Calculations on InPb3Se3Br (110) (Pm-3m, #221) with r2SCAN+rVV10 yield a γ_surf of 0.28 J/m².

With r2SCAN+rVV10, we obtain for Bi2Te3 (Immm, #71) a G-modulus of 18 GPa and a Young's modulus E of 46 GPa. When Bi2Te3 (R-3m) is measured, the shear modulus is 18 GPa (polycrystal, 300 K, resonant ultrasound) and the Young's modulus is 47 GPa (polycrystal, 300 K, resonant ultrasound).

Calculations on BiMg3As2P (C2/m, #12) with r2SCAN+rVV10 yield a ΔEf of -0.43 eV/atom.

Calculations on Ni4CoGeTe2 (R3m, #160) with r²SCAN (remark: the magnetic order is undecided) yield a maximum local magnetic moment of 0.72 Bohr magnetons, a μ_0M_s of 0.00 T, a spin polarization ratio at the Fermi energy (absolute value) of 0.00 % and an E(lowest non-FM order) − E(FM) of -4 meV per magnetic atom.

With r²SCAN, we obtain for Ca3Ag4Au3 (P21/m) a ΔEf of -0.51 eV/atom.

With r²SCAN, we obtain for W4TiSiB2 (310) (I4/mcm, #140) a γ_surf of 3.25 J/m².

With LDA+U, by the generalised Bloch theorem, we obtain for V2MgO3 (I4/mmm, #139) an E(lowest collinear) − E(spin spiral) via the generalized Bloch theorem of 15.3 meV per magnetic atom and a pitch length of the magnetic spiral calculated with the generalized Bloch theorem of 4 angstrom.

Calculations on Bi4Se5 (R-3m, #166) with r2SCAN+rVV10 yield a ΔEf of -0.40 eV/atom.